When CuPt₂Sc in No. 123 is calculated with vdW-DF3-opt2, the density of electronic states g(E) within roughly 0.2 eV on either side of the Fermi level is 0.171 states/eV per atom and the Fermi velocity averaged over the Fermi surface is 5.226 10⁵ m/s.
When SiSSe in No. 46 is calculated with PBEsol+D3, the electron effective mass is 0.67 m₀.
When Al₄CuNb₅ in No. 123 is calculated with DFT (PBEsol), the atomic volume is 16 Å^3/atom.
We ran hybrid DFT (HSE06) on Ba2PdAu3Ga4 in P-4m2 and found that its density of electronic states g(E) within roughly 0.2 eV on either side of the Fermi level is 0.441 states/eV per atom.
When Ga₃AgFe₂ in No. 123 is calculated with hybrid DFT (HSE06) (remark: doubtful: it relaxed to a cell whose proportions differ from the given one's by over 8%), the ΔHf is 0.1 eV atom⁻¹.
We ran DFT (r2SCAN) on InFe₄Ti in No. 216 (ε_biax = +0.8% in the (111) plane) (remark: doubtful) and found that its computed electronic band gap is 0.0 eV.
When SnCu₄Pt₃ in No. 12 is calculated with DFT (r2SCAN), the calculated density is 14.09 g/cm3, the mean nearest-neighbour distance is 2.639 Å, the a is 8.501 Å, the lattice parameter b is 3.886 Å, the length of lattice vector c is 7.644 Å and the conventional unit-cell parameter β is 116.5 deg.
We ran PET-OMAD-S (machine-learned potential) on Sn₆SSe₃Te₂ in No. 156 and found that its atomic volume is 27 Å^3/atom.
We ran r2SCAN+D3(BJ) on ZrTe2 in R-3m and found that its atomic volume is 32 Å^3/atom.
We ran DFT (r2SCAN) on Al2Se3 in Pna21 (at 3 GPa) and found that its atomic volume is 21 Å^3/atom. In the lab, Al2Se3 (Cc) at ambient pressure shows a volume of 24.63 Å³/atom (diffraction).
We ran PET-OMat-S (machine-learned potential) on RuTi₂C in No. 194 and found that its modulus of rigidity (Hill average) is 60.33 GPa, its VRH-averaged elastic modulus E is 164.2 GPa, its C11 is 308.3 GPa, its C12 is 132.1 GPa, its C13 is 133.4 GPa and its C33 is 365.4 GPa.
When RaSrCaFeO6 in F-43m is calculated with DFT (PBEsol), the density of electronic states g(E) within roughly 0.2 eV on either side of the Fermi level is 0.459 states/eV per atom, the spin polarization ratio near the Fermi energy is -82.60 %, the modulus of rigidity (Hill average) is 43.14 GPa, the VRH-averaged elastic modulus E is 115.6 GPa, the C11 is 227.7 GPa and the C12 is 65.89 GPa.
When Bi₂SrS₄ in No. 63 is calculated with DFT (r2SCAN), the ΔHf is -1.0 eV atom⁻¹.
We ran BEEF-vdW on V₂ZrTe₄ in No. 12 and found that its net magnetization is 0.0 μ_B/atom.
When RhYP in No. 109 is calculated with hybrid DFT (HSE06), the computed electronic band gap is 0.0 eV.
When CuBSSe in Cc (+1.6% biaxial strain in the (100) plane) is calculated with DFT (LDA), the computed minimum direct band gap is 1.310 eV.
When Co₂TiAs₂ in No. 164 (+1% uniaxial strain parallel to [11̄00]) is calculated with MACE-MPA-0 (machine-learned potential), the E_strain is 0.495 meV atom⁻¹ and the uniaxial stress σ (positive in tension) is 1.058 GPa.
We ran rev-vdW-DF2 on CdGeGa2O5 in P3m1 and found that its electron effective mass is 0.22 m₀.
When PF₃ (phosphorus trifluoride) in No. 40 is calculated with r2SCAN+D3(BJ), the median optical excitation energy is 11.97 eV.
When Ir2RhCo4Ni in P4/mmm is calculated with DFT (PBEsol), the incompressibility is 243 GPa.
We ran DFT (r2SCAN) on Sr2Pt6Si in C2/m and found that its atomic volume is 19 Å^3/atom.
We ran DFT (PBEsol) on Cu₄Sc₃ in No. 139 (ε_biax = -0.8% in the (001) plane) and found that its atomic volume is 16 Å^3/atom.
We ran SOGGA11 on SnAlFe in No. 107 and found that its density of electronic states g(E) within roughly 0.2 eV on either side of the Fermi level is 0.218 states/eV per atom, its Fermi velocity averaged over the Fermi surface is 5.416 10⁵ m/s, its spin polarization ratio near the Fermi energy is 87.31 % and its largest on-site spin moment is 1.194 μB.
We ran DFT (r2SCAN) on WScB₂ in No. 38 (in the TiWB₂ lattice) (remark: doubtful) and found that its Fermi velocity averaged over the Fermi surface is 5.471 10⁵ m/s.
We ran PET-OMAD-S (machine-learned potential) on CS₂ (carbon disulfide) in No. 194 (at a pressure of 1.5 GPa) (remark: doubtful: it includes the strain energy of another functional's geometry) and found that its H − H(P42/mnm) is 1135 meV atom⁻¹.
We ran DFT (PBEsol) on USbBi in No. 129 (ε_biax = +2.4% in the (001) plane) and found that its atomic volume is 28 Å^3/atom.
When Al₃RhW₂ in No. 166 is calculated with hybrid DFT (HSE06), the computed electronic band gap is 0.0 eV.
When C₂F₃N in No. 36 (at a pressure of 3 GPa) is calculated with HSE06+D3, the atomic volume is 12 Å^3/atom.
When Y2In2Ge2N in I4/mmm is calculated with DFT (r2SCAN), the calculated density is 6.264 g/cm3, the mean nearest-neighbour distance is 2.489 Å, the a is 4.516 Å, the length of lattice vector c is 14.73 Å and the average of the 2 shortest interatomic distances from the In site is 2.258 Å.
When C₁₂H₁₄N₄O₆Hg in No. 2 is calculated with HSE06+D3(BJ), the computed electronic band gap is 3.6 eV.
We ran HSE06+BSE on zircon-type ytterbium arsenate and found that its binding energy Eb of the lowest-energy direct exciton is 0.770 eV and its refractive index n at 589 nm with electron-hole interaction is 1.906.
When InCd₂AgS₄ in No. 121 is calculated with DFT (r2SCAN), the incompressibility is 60 GPa.